Simulation summary

Q: What does DFT-PBEsol give for SnGeSeTe in R3m, no. 160?
A: The atomic volume is 26.2 Å³/atom.

Q: What does SevenNet-l3i5+D3(BJ) (machine-learned potential) give for hafnium zirconium sulfide (Hf2ZrS6) in C2/m, no. 12?
A: The atomic volume is 21.8 Å³/atom.

Q: What does DFT (LDA) give for SnSi2Ge3 in Cmc21, no. 36?
A: The atomic volume is 23.1 Å³/atom.

Q: What does DFT-PBE give for GaAl4PAs4 in R3m, no. 160?
A: The atomic volume is 23.0 Å³/atom.

Task: estimate the PET-OMAD-S (machine-learned potential) result for ordered In0.8Ga0.2Sb in Imm2, no. 44.
Answer: atomic volume 33.3 Å³/atom

Task: estimate the PET-OMat-S (machine-learned potential) result for ordered Ge1.5Sn1.5N4 in Pm, no. 6.
Answer: atomic volume 14.8 Å³/atom

Task: estimate the DFT-PBE result for cobalt nickel phosphide (Co3Ni3P4) in Pmm2, no. 25.
Answer: atomic volume 11.8 Å³/atom

Task: estimate the EAM (force field) result for WMo2 intermetallic in I4/mmm, no. 139.
Answer: atomic volume 15.8 Å³/atom

Q: What does SevenNet-0 (machine-learned potential) give for RuNiAl2 intermetallic in P4/mmm, no. 123?
A: The atomic volume is 13.0 Å³/atom.

Q: What does PBE+D3 give for ZnCdP2O6 in R3, no. 146?
A: The atomic volume is 14.3 Å³/atom.

Task: estimate the MACE-MPA-0 (machine-learned potential) result for HfZrTi2O8 in P2.
Answer: atomic volume 13.2 Å³/atom

Q: What does SevenNet-0+D3(BJ) (machine-learned potential) give for Sb8Se3S9 in Pm?
A: The atomic volume is 23.7 Å³/atom.

Task: estimate the MACE-MPA-0 (machine-learned potential) result for sodium bismuth titanium oxide (NaBiTi2O6) in C2/m, no. 12.
Answer: atomic volume 15.9 Å³/atom

Q: What does DFT-r2SCAN give for W3Mo2 in Fmmm?
A: The atomic volume is 15.8 Å³/atom.

Q: What does PET-OMat-S (machine-learned potential) give for MgAlSi4 in P2/m?
A: The atomic volume is 18.6 Å³/atom.

Q: What does DFT-PBEsol give for In2GaAl3N6 in Cm?
A: The atomic volume is 12.1 Å³/atom.

Task: estimate the DFT-r2SCAN result for CsPbI2Br perovskite in P4/mmm, no. 123.
Answer: atomic volume 48.0 Å³/atom
In the lab, CsPbI2Br (P21/m) shows a volume of 48.16 Å³/atom (295 K, diffraction).

Q: What does DFT-r2SCAN give for zinc-blende InSb in F-43m, no. 216?
A: The atomic volume is 35.2 Å³/atom.
In the lab, it shows a volume of 33.85 Å³/atom (diffraction).

Q: What does WC give for ordered GaAs0.75P0.25 in P-43m, no. 215?
A: The atomic volume is 22.4 Å³/atom.

Q: What does MACE-MPA-0 (machine-learned potential) give for potassium silver copper oxide (KAgCu6O4) in R-3m, no. 166 (remark: doubtful: it relaxed to a cell whose proportions differ from the given one's by over 8%)?
A: The atomic volume is 16.0 Å³/atom.

Task: estimate the DFT-r2SCAN result for La2Sc8AlInN12 in C2/m.
Answer: atomic volume 12.6 Å³/atom

Task: estimate the DFT-PBEsol result for cerium zirconium oxide (CeZr3O8) in Pm-3m, no. 221.
Answer: atomic volume 11.4 Å³/atom

Task: estimate the EAM (force field) result for B11 TiAg in P4/nmm.
Answer: atomic volume 17.7 Å³/atom
Experimentally, TiAg (P4/mmm) has a volume of 17.17 Å³/atom (diffraction).

Task: estimate the vdW-DF-cx result for strontium hafnium titanium oxide (Sr2HfTiO6) in Fm-3m, no. 225.
Answer: atomic volume 12.9 Å³/atom

Q: What does DFT-PBEsol give for hafnium molybdenum nitride (HfMoN2) in P-6, no. 174?
A: The atomic volume is 11.4 Å³/atom.

Q: What does EAM (force field) give for Co3Ag in I4/mmm?
A: The atomic volume is 12.9 Å³/atom.

Task: estimate the DFT (LDA) result for CsCl-type RuSi.
Answer: atomic volume 12.1 Å³/atom

Task: estimate the DFT (LDA) result for AgAu intermetallic in P63/mmc, no. 194.
Answer: atomic volume 16.3 Å³/atom

Task: estimate the MACE-MPA-0+D3(BJ) (machine-learned potential) result for cubic BaSnO3.
Answer: atomic volume 14.4 Å³/atom
As measured, it has a volume of 13.87 Å³/atom (diffraction).

Q: What does DFT-PBEsol give for 3R-CuRhO2?
A: The atomic volume is 11.5 Å³/atom.
In experiments on it, the volume is 11.71 Å³/atom (diffraction).

Q: What does PET-OMat-S (machine-learned potential) give for AlGaAsN in Pmm2, no. 25?
A: The atomic volume is 16.6 Å³/atom.

Q: What does DFT-PBEsol give for ordered Al0.25In1.75O3 in P1, no. 1?
A: The atomic volume is 11.8 Å³/atom.